Calculated properties

Crystal	Space group	System	Method	Remark	Result	observed
InNbO4	Cmmm	-	r2SCAN	-	volume 12.4 Å³ per atom	InNbO4 (P2/c): volume = 11.96 Å³/atom (diffraction)
orthorhombic Hg3ZnS2Te2	Pmm2	-	PBEsol	-	bulk modulus 52 GPa	-
rhombohedral HgGa4P4Se	R3m	-	PET-MAD-S 1.6 (machine-learned potential)	-	bulk modulus 72 GPa	-
InB3N3As	P3m1	-	HSE06	doubtful: it relaxed to a cell whose proportions differ from the given one's by over 8%	formation energy 0.03 eV per atom	-
Ga2BAlN3As	Pm	-	r2SCAN	-	volume 11.9 Å³ per atom	-
rhombohedral silver hexafluoroantimonate(V)	R-3	at 12 GPa	r2SCAN	-	static dielectric constant 5.8	-
trigonal Ag3In2	P-3m1	-	MS1	-	density of states within about 0.2 eV of the Fermi level 0.257 states/eV per atom	-
rhombohedral indium(III) oxide	R-3	+2.25% shear strain between [11-20] and [1-100]	HSE06	-	computed smallest direct gap 2.725 eV	unstrained In2O3 (Ia-3): band gap = 2.6 eV
MgAg2SnS4	P-42m	-2% biaxial strain in the (001) plane	PBEsol	-	volume 22.9 Å³ per atom	-
monoclinic RbKSb2F8	C2	-	PBEsol	-	formation energy -2.53 eV per atom	-
monoclinic Bi3SbS4Te2	Pm	-	rVV10	-	formation energy -0.31 eV per atom	-
triclinic NaAuCdSiS2Se2	P1	-	r²SCAN+D3(BJ)	-	hole mass (harmonic mean over directions) 1.925 m_e	-
orthorhombic MgNiTh2N4	Pmm2	+3% shear strain between [001] and [100]	PET-MAD-S 1.6 (machine-learned potential)	-	lowest optical phonon at the zone centre (negative if imaginary) 73.80 cm⁻¹	-
ZnAsSe2S	P-1	on the lattice of ZnPSe2S	HSE06+D3(BJ)	without LO-TO splitting	highest zone-center phonon 442 cm⁻¹	-
rhombohedral ordered OsSi0.75Ge0.25	R3	-	HSE06	-	electron effective mass 1.41 electron masses	-
orthorhombic Co2RhNi3Mg6	Immm	-	PET-MAD-S 1.6 (machine-learned potential)	without LO-TO splitting	highest zone-center phonon 344 cm⁻¹	-